Calculated properties

r²SCAN predicts that MgRhGa2 (space group P21/c) has a calculated density of 6.83 g/cm^3, an energy above the convex hull of competing phases of -53 meV/atom, an E_coh of 3.77 eV per atom and a D(E_F) of 0.23 per eV per atom.

r²SCAN predicts that ZnAl3GeN5 (space group P21) has a bulk modulus of 202 GPa.

r²SCAN gives a LiHf2N3(001) slab (space group Immm) a VBM depth below vacuum of 4.3 eV.

r²SCAN predicts that the (101) surface of CaPb3W4O16 (space group P-4) has a surface energy γ of 0.4 J m⁻².

r²SCAN predicts that a ScIn2GaO6(01-12) slab (space group R3) has a surface energy γ of 1.4 J m⁻².

r²SCAN with the RPA's correction gives a neutral In vacancy in BaPt2In2 (space group I4/mmm) a V_In formation energy (RPA-corrected) of 1.69 eV.

r²SCAN predicts that a LiNiSn(10-12) slab (space group P63/mmc) has a r2SCAN-calculated energy of nondissociative adsorption of H2 of -0.33 eV.

HSE gives Mg2ZnO3 (space group P-3m1) a theoretical minimum direct band gap of 5.14 eV.

r²SCAN+rVV10 gives a (100) slab of bismuthinite (Bi2S3) (space group Pnma) a surface energy γ of 0.3 J m⁻².

r²SCAN gives a RbHf2S4(001) slab (space group P21/m) an electron work function of 0.9 eV.

r²SCAN+rVV10 gives GeSi4C5 (space group P21) a net spin moment of 0.0 μ_B/atom.

r²SCAN gives a Sr2IrTaO6(011) slab (space group P21/c) (remark: may be polar) a surface energy γ of 1.6 J m⁻².

r²SCAN predicts that a CuZn2GaTe4(110) slab (space group Pmn21) has a VBM depth below vacuum of 5.1 eV.

r²SCAN gives a Mn8Co13Sb8(11-20) slab (space group R3m) a surface energy γ of 1.5 J m⁻².

r²SCAN predicts that VSi2O6 (space group P-1) has a calculated density of 3.32 g/cm^3, an energy above the convex hull of competing phases of 65 meV/atom and an E_coh of 6.25 eV per atom.

HSEsol gives GdAg8Hg16Ga7S32 (space group P-42m) (remark: the magnetic order is undecided) a maximum on-site magnetic moment of 6.97 μ_B and a μ_0M of 0.05 T.

RPBE predicts that a Co5Pt6Si(0001) slab (space group P-3m1) (slab: large) has a ΔE_O (RPBE) of 1.56 eV.

r²SCAN predicts that Pb2Zr9N8 (space group P-3m1) has a calculated density of 8.04 g/cm^3, an energy above the convex hull of competing phases of 42 meV/atom, an E_coh of 6.65 eV per atom and a D(E_F) of 0.40 per eV per atom.

HSE predicts that monoclinic LaPO4 has a theoretical band gap of 7.5 eV. In experiments on it, the optical gap is 8.0 eV (host exciton creation energy near 10 K).

optB86b-vdW gives AsTe2 (space group P-3m1) a calculated density of 6.54 g/cm^3, an energy above the convex hull of competing phases of 52 meV/atom and a D(E_F) of 0.62 per eV per atom.

r²SCAN predicts that a Ti6Ru6OsAl(01-12) slab (space group R-3m) has a surface energy γ of 3.1 J m⁻².

r²SCAN+rVV10 gives Rh2Ge3Te3 (space group Cc) an average volume per atom of 22 A^3/atom.

r²SCANh gives V7SiO20 (space group P-1) a maximum on-site magnetic moment of 0.47 μ_B, a μ_0M of 0.00 T and a FM stabilisation energy against the most favourable competing order of -5 meV per magnetic atom.

r²SCAN+rVV10 gives CuIn2PSe2 (space group I-4m2) a modulus of rigidity (G) of 26 GPa and an E-modulus of 69 GPa.